| Compound | Space group | Case | Method | Result | measured |
|---|---|---|---|---|---|
| Mg2MoO4 | Fd-3m | - | hybrid DFT (HSE06) | calculated band gap 2.6 eV | - |
| TeO2 | P3221 | - | DFT (r2SCAN) | net magnetic moment μ 0.0 μB/atom | - |
| hexagonal NaC₆ | P6/mmm, No. 191 | spin-orbit: if heavy | r2SCAN with the coupling to phonons | electronic heat capacity coefficient calculated with r2SCAN, after any correction for spin-orbit interaction 6.83 mJ/(mol K²) | - |
| orthorhombic WSb₂O₆ | Fmm2, No. 42 | - | DFT (r2SCAN) | net magnetic moment μ 0.0 μB/atom | - |
| orthorhombic ScSbS₃ | Pnma, No. 62 | - | r2SCAN+rVV10 | mean atomic volume 27 Å³/atom | - |
| LuSc3Mo4C8 | P-3m1 | - | anisotropic Eliashberg theory in PBEsol | T_c obtained by solving the anisotropic Eliashberg equations 32.3 K | - |
| trigonal AlSnPO₆ | P312, No. 149 | - | DFT (r2SCAN) | bulk modulus 246 GPa | - |
| Ni9In7Ga2 | P-62m | - | DFT (r2SCAN) | formation enthalpy -0.2 eV/atom | - |
| (311)-oriented cubic SbBr₄ surface | Fd3̄m, No. 227 | - | r2SCAN+rVV10 | surface energy 0.1 J/m^2 | - |
| rhombohedral AlZrTe₃ | R3m, No. 160 | - | r2SCAN+D4 | density ρ 5.48 g/cm3; energy above the convex hull of competing phases 82 meV atom⁻¹; density of states at the Fermi level 0.51 per eV per atom | - |
| rock-salt PbTe | Fm-3m | temperature: 300, bands: hse06, carriers: holes, doping: 19 | AMSET without the carriers' screening of phonons (r2SCAN's bands fitted to HSE06's, with spin-orbit coupling) | hole mobility at 300 K (AMSET) 854 cm²/Vs; hole drift mobility along the second-best axis at T = 300 K from AMSET 854 cm²/Vs; POP share of the total hole scattering rate at 300 K (pure crystal) 96 %; polar optical phonon scattering rate of holes in the pure crystal at 300 K 32.0 per ps; AMSET carrier mobility at a p-type doping level of 10¹⁹ cm⁻³ and T = 300 K 575 cm²/Vs; AMSET-predicted p-type electrical conductivity at a carrier density of 10¹⁹ cm⁻³ and T = 300 K 921 S/cm | hole mobility 750 cm²/(V s) (fcc, 300 K) |
| tetragonal K₂NiH₄ | I4/mmm, No. 139 | - | DFT (r2SCAN) | calculated band gap 1.7 eV | - |
| monoclinic SnW₂O₈ | P2/c, No. 13 | - | DFT (r2SCAN) | bulk modulus 118 GPa | - |
| rhombohedral NiCoMn₂O₆ | R3, No. 146 | double counting: following, bands: r2scan, kelvin: 600, wavelength: 633 | r2SCAN+DMFT at 600 K with no U on the anions, paramagnetic, at long wavelengths | long-wavelength refractive index from DMFT 2.46 | - |
| α-GeSe | Pnma | temperature: 300 | r2SCAN+rVV10 | LTC in the direction of easiest heat flow at 300 K from the phonon Boltzmann equation at the r2SCAN level 8.98 W m⁻¹ K⁻¹; average LTC at 300 K excluding isotope scattering, from r2SCAN Boltzmann transport calculations 4.92 W m⁻¹ K⁻¹; r2SCAN BTE 4ph share of heat-carrying phonon scattering at T = 300 K 12.0 %; thermal-conductivity-weighted median phonon mean free path at 300 K from r2SCAN BTE calculations 23.8 nm; BTE-calculated LTC along the a axis at 300 K using r2SCAN 1.40 W m⁻¹ K⁻¹; component of the lattice thermal conductivity tensor along b at 300 K (DFT-r2SCAN, BTE) 8.98 W m⁻¹ K⁻¹ | thermal conductivity 2.2 W/(m K) (polycrystal, 300 K) |
| monoclinic Ti₃Po₂O₁₀ | C2/c, No. 15 | - | DFT (r2SCAN) | shear modulus G 75 GPa; elastic modulus (E) 190 GPa | - |